First-principles data

We ran PET-OMat-S (machine-learned potential) on SnCd5Se5Te [P3m1] and found that its formation energy is -0.43 eV/atom.
When KSe₈ [I4̄m2] is calculated with MACE-MPA-0 (machine-learned potential), the volume is 36.5 Å³/atom.
We ran DFT-PBEsol on Ba3SrGa4Si4 [P-6m2] (-2.25% uniaxial strain along [0001]) and found that its computed band gap is 0.00 eV.
When BaScPdCd [R3m] is calculated with DFT-r2SCAN, the density of states within about 0.2 eV of the Fermi level is 0.970 states/eV per atom and the mean Fermi velocity is 2.725 10⁵ m/s.
When V3AgCu [I4mm] is calculated with DFT-PBEsol, the density of states within about 0.2 eV of the Fermi level is 0.829 states/eV per atom, the shear modulus (Hill average) is 61.77 GPa, the Young's modulus (Hill average) is 165.8 GPa, the elastic constant C11 is 252.8 GPa, the elastic constant C12 is 145.2 GPa and the elastic constant C13 is 140.1 GPa.
When Sn₃S₂Se₄ [P3m1] (uniaxially strained by -0.5% along [0001]) is calculated with r²SCAN+D3(BJ), the lattice constant a is 3.772 Å, the lattice constant c is 18.31 Å, the density is 5.418 g/cm³, the mean distance to the nearest neighbour is 2.655 Å, the shortest distance from Sn to its first shell of neighbours is 2.607 Å and the longest distance from Sn to its first shell of neighbours is 2.698 Å.
We ran PET-OMat-S (machine-learned potential) on orthorhombic Cu2GeSe3 [Imm2] and found that its lowest optical phonon at the zone centre (negative if imaginary) is 52.33 cm⁻¹.
We ran PET-OMAD-S (machine-learned potential) on CdAlBiS [R3m] and found that its elastic constant C44 is 13.27 GPa, its Poisson's ratio (Hill average) is 0.333, its longitudinal speed of sound in a polycrystal is 3.492 km/s, its transverse speed of sound in a polycrystal is 1.746 km/s and its elastic Debye temperature is 191.8 K.
When PtNi₂Ge₄ [R3̄m] is calculated with MACE-MPA-0 (machine-learned potential), the formation energy is -0.30 eV/atom.
When InGaAlVAs₄ [Pm] is calculated with SevenNet-0 (machine-learned potential), the lowest optical phonon at the zone centre (negative if imaginary) is 41.48 cm⁻¹.
We ran DFT-PBEsol on brookite TiO₂ [Pbca] (uniaxially strained by -1.6% along [001]) and found that its static dielectric constant is 63.1. Experimentally, unstrained TiO2 (brookite, Pbca) has a static permittivity of 80 (natural mineral sample).
We ran DFT-r2SCAN on B3 ZnO and found that its lattice constant a is 4.564 Å, its density is 5.686 g/cm³, its mean distance to the nearest neighbour is 1.976 Å, its shortest distance from O to its first shell of neighbours is 1.976 Å and its longest distance from O to its first shell of neighbours is 1.976 Å. In the lab, ZnO (F-43m) shows a = 4.47 Å (zinc-blende). In the lab, ZnO (zincite, P63mc) shows a density of 5.6 g/cm³.
When MoRuNi2 [C2/m] is calculated with GAM, the density of states within about 0.4 eV of the Fermi level is 1.013 states/eV per atom.
When chalcopyrite CuAlS2 [I-42d] is calculated with DFT (LDA), the volume is 17.6 Å³/atom. Experimentally, CuAlS2 (I-42d) has a volume of 18.38 Å³/atom (diffraction).
When TaNbWSi₆ [P2] is calculated with PET-MAD-S 1.6 (machine-learned potential), the lowest optical phonon at the zone centre (negative if imaginary) is 150.4 cm⁻¹.
When ZnSiN₂ [R3m] is calculated with DFT-r2SCAN, the volume is 10.5 Å³/atom.
When zinc blende AlN (sheared by +2.25% between the [110] and [001] axes) is calculated with GW (G0W0@r²SCAN), the computed band gap is 4.92 eV. In the lab, unstrained AlN (zinc blende, F-43m) shows a band gap of 5.34 eV (indirect).
We ran DFT-r2SCAN on V4C2AsSe [P-6m2] (on the lattice of Ti4C2AsSe) and found that its computed band gap is 0.00 eV.
We ran mTASK on In₃NPSb [P1] and found that its computed band gap is 0.00 eV.
When TiAg₂ [Cmmm] (at the lattice parameters of TiRu₂) is calculated with DFT-PBEsol, the density of states within about 0.2 eV of the Fermi level is 0.861 states/eV per atom, the spin polarisation near the Fermi level is 18.54 %, the largest spin moment on one atom is 0.932 μB, the Drude plasma energy (mean over directions) is 4.456 eV and the resistivity times mean free path, ρλ (mean over directions) is 9.848 10⁻¹⁶ Ω m².
We ran DFT-PBEsol on SrNiGeZn₂ [Cmcm] (remark: doubtful) and found that its density of states within about 0.2 eV of the Fermi level is 0.459 states/eV per atom.
When MgSc₂Pd₃ [P4/mmm] (uniaxially strained by +1.2% along [110]) is calculated with PET-OMat-S (machine-learned potential), the volume is 17.7 Å³/atom.
We ran PBEsol+D3(BJ) on ordered Mg₀.₄Cd₀.₂Zn₀.₄Se [R3m] (+1.5% equibiaxial strain in (0001), other strain components zero) and found that its energy relative to the unstrained cell is 4.415 meV/atom and its mean in-plane stress, positive in tension is 1.870 GPa.
We ran r²SCAN+rVV10 on ordered Sn₀.₅Ge₀.₅Se [Cm] and found that its density is 4.819 g/cm³, its mean distance to the nearest neighbour is 2.604 Å, its lattice constant a is 15.73 Å, its lattice constant b is 3.759 Å, its lattice constant c is 11.26 Å and its β of the conventional cell is 133.7 °.